1. Co2PtNi [Amm2], biaxially strained by -3% in the (100) plane: DFT-PBEsol atomic volume 11 Å3/atom
2. ordered Sn0.75Ge0.25 [I-42d]: DFT-r2SCAN atomic volume 25 Å3/atom
3. CoNiAl2 [P2_1/m]: DFT-PBEsol atomic volume 12 Å3/atom
4. Pt2Si [P6_3/mmc]: PET-OMat-S (machine-learned potential) atomic volume 15 Å3/atom; vs lab value: Pt2Si (I4/mmm): volume 15.49 Å³/atom (diffraction)